Simulation summary

AgP2 [No. 14], (001) surface plane, 10.9 Å film; HSE06@PBE (remark: doubtful: the step to a band edge, which was taken from another method's bands, may not hold here); computed band gap: 0.42 eV
ordered GaSe0.5S0.5 [No. 160], free-standing 2D crystal, 1 layer; LDA; computed band gap: 2.06 eV
HfS2 [No. 122], (110) surface plane, 7.8 Å film; LDA (remark: doubtful: the cells may differ in a second way, such as a distortion that only some of them made, so their differences needn't come from the stated change); computed band gap: 1.71 eV [observed: bulk HfS2 (C6): band gap = 1.96 eV (indirect)]
CSi2N4 [No. 11], (010) surface plane, 5.5 Å film; HSE06@PBE; computed band gap: 3.83 eV
B1 HfC, (110) surface plane, 19.4 Å film; LDA; computed band gap: 0.00 eV
ZnCoMn2F8 [No. 10]; PBE+U; computed band gap: 2.97 eV
CdI2-type MgI2 [P-3m1], sheet, 3 layers; LDA+SOC; computed band gap: 3.06 eV
In3AsP2 [No. 99], (110) surface plane, 8.5 Å film; PBE; computed band gap: 0.00 eV
ordered GaTe0.5Se0.5 [No. 8], free-standing 2D crystal, 2 layers; HSE06@PBE; computed band gap: 1.91 eV [observed: GaTe0.5Se0.5 (alloy, monoclinic, C2/m): band gap = 1.8 eV (nanostructure, photoluminescence)]
ordered Sc0.5In0.5N [No. 123], (110) surface plane, 11.4 Å film; LDA (remark: doubtful: the gap is so narrow that the bands may be crossed or inverted); computed band gap: 0.03 eV
ZnPd [No. 166], (11-20) surface plane, 5.7 Å film; LDA; computed band gap: 0.00 eV
Ga2ZnNi [No. 164], (10-10) surface plane, 16.7 Å film; PBEsol; computed band gap: 0.00 eV
PtFeSi2 [No. 4], (001) surface plane, 9.4 Å film; SCAN (remark: doubtful); computed band gap: 0.00 eV
CdZnO2 [P3m1], (11-20) surface, 6.9 Å film; HSE06@PBE; computed band gap: 2.22 eV
Cu2LaGe2 [No. 139], (100) surface plane, 6.3 Å film; PBE; computed band gap: 0.00 eV
KO3Br [No. 160], (11-20) surface plane, 15.1 Å film; PBE; computed band gap: 4.17 eV
Na2BrF [P4/mmm]; HSE06; computed band gap: 5.92 eV
C4Si [No. 166], (10-11) surface plane, 4.8 Å film; HSE06; computed band gap: 0.00 eV
SnNbS2Se2 [No. 6], free-standing 2D crystal, 1 layer; PBE+D3(BJ); computed band gap: 0.00 eV
Cd2SiO4 [No. 55], (010) surface plane, 14.6 Å film; PBEsol+D3; computed band gap: 0.43 eV
InAs, (110) surface slab, about 13 Å thick, with P for the outermost As; PBE+D2; computed band gap: 0.49 eV
Si2CO2 [I-4m2], sheet, 1 layer; LDA; computed band gap: 2.75 eV
Cd3Mg3Se5S [No. 157]; PBE0@PBE; computed band gap: 2.84 eV
Li2TaNbO6 [R3]; HSE06@PBE; computed band gap: 5.50 eV